[DFT (r2SCAN)] triclinic U4Hf5P10 (P-1): magnetic moment = 0.0 Bohr magnetons per atom
[r²SCAN+rVV10] trigonal MgGa2Se4 (P-3m1): computed VBM–CBM gap = 0.8 eV; vs experiment: MgGa2Se4 (defect chalcopyrite-like, tetragonal, I-4): band gap 2.96 eV (powder, 300 K, UV-Vis-NIR diffuse reflectance)
[DFT (r2SCAN)] MgGa2Te4 (I-4), (100) surface: surface energy σ = 0.4 J/m^2
[DFT (r2SCAN)] Mg2Zn2PBr5 (P21/m): shear modulus = 15 GPa, E-modulus = 39 GPa
[hybrid DFT (HSE06)] M-type GdTaO4 (C2/c): computed smallest direct gap = 5.90 eV, computed band gap including spin-orbit coupling = 5.72 eV
[DFT (PBEsol)] Sc6HfZr2 (Amm2), (122) surface: surface energy σ = 1.5 J/m^2
[DFT (r2SCAN)] trigonal Y10Al3Th4N12 (P-3m1): magnetic moment = 0.0 Bohr magnetons per atom
[DFT (r2SCAN)] Ba2Cu2HfS5 (C2/m): magnetic moment = 0.0 Bohr magnetons per atom
[r²SCAN+rVV10] orthorhombic Ba2FeS4 (Pnma): formation energy from the elements = -1.6 eV atom⁻¹
[the study of adsorption in HSE06 (starting from r²SCAN's structures)] orthorhombic Ba2PbO4(010) slab (Cmce), slab: large: HSE06 adsorption energy of CO = -0.69 eV
[DFT (r2SCAN)] orthorhombic CoAl3Si2O10 (Pca2_1): average volume per atom = 10 A^3/atom
[RPBE] NiPd2Au2 (I4/mmm), (001) surface, slab: large: Ead of O using RPBE = 2.92 eV, *OOH adsorption energy ΔE from RPBE = 4.55 eV, O adsorption energy minus OOH adsorption energy (RPBE) = -1.63 eV
[r²SCAN+rVV10] Sn7Te8 (P4/mmm), (210) surface: surface energy σ = 0.4 J/m^2
[hybrid DFT (HSE06)] tetragonal CsCuSnS3 (P4/mcc): average volume per atom = 32 A^3/atom
[DFT (r2SCAN)] trigonal NaSr2(SO4)(SeO4)(OH) (P3_121): compression modulus = 55 GPa
[hybrid DFT (HSE06)] pyrostilpnite (Ag3SbS3): computed VBM–CBM gap = 2.3 eV; vs experiment: Ag3SbS3 (R3c): band gap 1.9 eV (approximate)
[DFT (r2SCAN)] triclinic GaTi14Sn4RuO40 (P-1): volumetric mass density = 5.02 g/cc, decomposition energy (negative if stable) = 33 meV/atom, cohesive energy of the solid = 6.17 eV atom⁻¹
[hybrid DFT (HSE06)] SnSe2 (Pnma): computed VBM–CBM gap = 0.7 eV; vs experiment: SnSe2 (P-3m1): band gap 1.02 eV
[r²SCAN+rVV10] K2HfGeO5 (Cmcm): magnetic moment = 0.0 Bohr magnetons per atom
[hybrid DFT (HSE06)] monoclinic Ag2Mg3Cd2I12 (P2/m): formation energy from the elements = -0.9 eV atom⁻¹
[DFT (r2SCAN)] monoclinic Pb3Ge2O10 (C2/m): magnetic moment = 0.0 Bohr magnetons per atom
[DFT (r2SCAN)] orthorhombic Sc2FeRu2Al (Cmcm): average volume per atom = 16 A^3/atom
[DFT (r2SCAN)] rhombohedral Y2MgGeO6 (R3): shear modulus = 81 GPa, E-modulus = 201 GPa
[DFT (r2SCAN)] CuAl2PN4 (Pmc21), (102) surface: surface energy σ = 2.2 J/m^2